First-principles data

crystal; symmetry; case; method; remark; result; observed
CaNi2O4; I41/a; +2.4% biaxial strain in the (001) plane; MACE-MPA-0 (machine-learned potential); -; V/N 11.6 Å³/atom; -
SiGeO4; Cmmm; -; RPBE; -; V/N 9.1 Å³/atom; -
CoRuTaTi; P4mm; +2% (110) biaxial strain; PBE; -; V/N 15.0 Å³/atom; -
Rb2Se3; Cmc21; under uniaxial strain of -2.25% in the [010] direction; PBEsol; doubtful; hole conductivity effective mass (directional harmonic mean) 1.313 m_e; -
InGa4BN6; P3m1; -; LDA; -; hole conductivity effective mass (directional harmonic mean) 0.578 m_e; -
C3Hf2Ta; C2/m; C2/m configuration, 44% heteroatomic pairs; PBEsol; -; heat of formation -0.93 eV per atom; -
O4SrTaZn; I4mm; -; optB86b-vdW; doubtful: it includes the strain energy of another functional's geometry; heat of formation -2.50 eV per atom; -
F7K2Mn2Rb; I4/mmm; -; r2SCAN; -; calculated E_CBM − E_VBM over the mesh k-points only (may exceed the true Eg, taken as 0 if below 0.1 eV) 3.47 eV; -
Ag2Au5; R-3m; (0001) in-plane biaxial strain of +1.5%, no out-of-plane cell relaxation; r2SCAN+rVV10; -; D(E) averaged from about 0.2 eV below to about 0.2 eV above EF 0.278 states/eV per atom; -
Cu2O7V2; C2/m; +1.12% shear, axes [100] and [010]; PBE+U; -; magnetic moment per atom 0.00 μB per atom; -
PtGe2; Pnnm; -; LAK; -; calculated electronic band gap 0.00 eV; band gap 0 eV (metallic, no gap)
Ge3O9Sb2; -; two-dimensional structure, uniaxial strain of +1.5% in the sheet plane, transverse to the shortest primitive vector, no Poisson relaxation; LDA; -; CBM depth below vacuum 2.57 eV; -
BaO6SrTiZr; Pmm2; (001) in-plane biaxial strain of +4.5%, no out-of-plane cell relaxation; r2SCAN; doubtful; conduction-band effective mass 0.92 m_e; -
scotlandite (O3PbS); -; -; r2SCAN; -; heat of formation -1.41 eV per atom; O3PbS (phase not stated): formation enthalpy -669.9 kJ/mol (298 K)
O5Ta2; Cm; +0.75% shear, axes [001] and [010]; LDA; -; conduction-band effective mass 2.45 m_e; -
Sb4SrZn4Zr; P2/m; +3% (001) biaxial strain; revTPSS; -; calculated electronic band gap 0.00 eV; -
Ge2HfO6Ti; P4/mmm; -; MACE-MPA-0 (machine-learned potential); -; heat of formation -2.19 eV per atom; -
GeHf2Si; Pmmm; -; PBE; -; V/N 18.5 Å³/atom; -
Zr2TiNiSi4; Pm; -3% biaxial strain in the (100) plane; PBE; -; "a 5.340 Å; lattice constant b 3.644 Å; unit cell dimension c 6.263 Å; theoretical density 5.493 g/cm³; average nearest-neighbor distance 2.498 Å; distance from nickel to the closest atom in its first coordination shell 2.424 Å"; -
Al4In2NSb5; P3m1; -; LDA; -; D(E) averaged from about 0.4 eV below to about 0.4 eV above EF 0.144 states/eV per atom; -
Mg2O3Zn; P-3m1; under uniaxial strain of +2% in the [0001] direction; PBE; -; V/N 9.9 Å³/atom; -
GaInN2; P3m1; +1.5% (11-20) biaxial strain; PBE; -; strain along the (11-20) plane normal -1.033 %; -
AsIn8P7; Cm; -; LDA; doubtful: it includes the strain energy of another functional's geometry; heat of formation -0.22 eV per atom; -
AuLi2Sn; F-43m; under an applied pressure of 1.5 GPa; PBEsol+D3(BJ); -; V/N 15.6 Å³/atom; AuLi2Sn (F-43m) at ambient pressure: volume 16.68 Å³/atom (diffraction)
In2Ga3P5; R3m; -; PBE; -; heat of formation -0.31 eV per atom; -
AlGaLa2O6; P4/mmm; -; MACE-MPA-0 (machine-learned potential); -; V/N 11.5 Å³/atom; -
CdPb3SSe3; R3m; -2% (0001) biaxial strain; PBEsol; -; strain along the (0001) plane normal 2.247 %; -
4H-Ag; P63/mmc; -1.2% (0001) biaxial strain; PET-OMat-S (machine-learned potential); -; V/N 17.6 Å³/atom; unstrained Ag (P63/mmc): volume 18.04 Å³/atom (diffraction)
SiGe; Pmna; -3% biaxial strain in the (001) plane, other dimensions held; GFN1-xTB (tight binding); -; lowest Γ-point phonon frequency excluding acoustic modes (imaginary reported as negative) 51.89 cm^-1; -
HfMgO6PbZr; I-4; -; MACE-MPA-0+D3(BJ) (machine-learned potential); without LO-TO splitting; maximum zone-center phonon frequency (no LO-TO splitting) 805 cm^-1; -
Ge4SSe2Te; Pm; +1.12% shear, axes [100] and [010]; HSE06@PBE; -; calculated electronic band gap 1.07 eV; -
HfO6Sr2Ta; C2/m; -; MACE-MPA-0 (machine-learned potential); -; V/N 13.6 Å³/atom; -